{"compound": "BeAl2SnP4", "space_group": "I-4", "method": "r2SCAN+rVV10", "energy of formation [eV per atom]": -0.51}
{"compound": "HgTiS2", "space_group": "R-3m", "method": "r2SCAN", "energy of formation [eV per atom]": -1.11}
{"compound": "Ti7In2B12", "space_group": "Fmm2", "method": "PBEsol", "energy of formation [eV per atom]": -0.97}
{"compound": "TiVGa6", "space_group": "P4/mmm", "method": "r2SCAN+rVV10", "energy of formation [eV per atom]": -0.32}
{"compound": "Na3Cd2SbO6", "space_group": "C2/m", "method": "r2SCAN", "energy of formation [eV per atom]": -1.67}
{"compound": "Ti2Mo2Tc", "space_group": "R-3m", "method": "r2SCAN", "energy of formation [eV per atom]": -0.33}
{"compound": "In2Se3", "space_group": "Cm", "measured": "In2Se3 (phase not stated): formation enthalpy = -82 kcal/mol (298 K)", "method": "r2SCAN+rVV10", "energy of formation [eV per atom]": -0.67}
{"compound": "La7Nb", "space_group": "Fm-3m", "method": "LDA", "energy of formation [eV per atom]": 0.22}
{"compound": "MgHfN2", "space_group": "P-6", "method": "r2SCAN", "energy of formation [eV per atom]": -1.43}
{"compound": "Cu2GaAlO4", "space_group": "P2/c", "method": "HSE06", "energy of formation [eV per atom]": -1.80}
{"compound": "ScCu4In", "space_group": "F-43m", "method": "LDA", "energy of formation [eV per atom]": -0.31}
{"compound": "pseudobrookite-type MgTi2O5", "measured": "formation enthalpy = -2509 kJ/mol (298 K, NIST-JANAF thermochemical tables)", "method": "HSE06", "energy of formation [eV per atom]": -3.15}
{"compound": "V2O5", "space_group": "Cc", "measured": "V2O5 (Pmmn): formation enthalpy = -370.6 kcal/mol (298.15 K)", "method": "r2SCAN", "energy of formation [eV per atom]": -2.46}
{"compound": "SrLa16Au24Al7", "space_group": "Cm", "method": "PBEsol", "energy of formation [eV per atom]": -0.75}
{"compound": "GaAs3O9", "space_group": "P21/c", "method": "r2SCAN", "energy of formation [eV per atom]": -1.38}
{"compound": "SrCdB2O5", "space_group": "C2/c", "method": "PBE0", "energy of formation [eV per atom]": -2.44}
{"compound": "Ba7LaMnNb15O48", "space_group": "P1", "method": "r2SCAN", "energy of formation [eV per atom]": -3.08}
{"compound": "Co3GeSi2", "space_group": "P21", "method": "r2SCAN", "energy of formation [eV per atom]": -0.31}
{"compound": "NbRh3Pd2", "space_group": "C2/m", "system": "nonmagnetic calculation", "method": "r2SCAN", "energy of formation [eV per atom]": -0.37}
{"compound": "RbNaGe2O5", "space_group": "P21/c", "method": "r2SCANh", "energy of formation [eV per atom]": -1.91}
{"compound": "PdSn2", "space_group": "Pm-3m", "measured": "PdSn2 (I41/acd): formation enthalpy = -150 kJ/mol (at 300 K, by direct drop calorimetry)", "method": "r2SCAN", "energy of formation [eV per atom]": -0.26}
{"compound": "Sr2Ca5Cd2Se3S6", "space_group": "P-3m1", "method": "r2SCAN+rVV10", "energy of formation [eV per atom]": -2.05}
{"compound": "Ru2ZrGa", "space_group": "P4/mmm", "method": "r2SCAN", "energy of formation [eV per atom]": -0.60}
{"compound": "Sc3AsTe", "space_group": "Pnma", "method": "PBEsol", "energy of formation [eV per atom]": -1.15}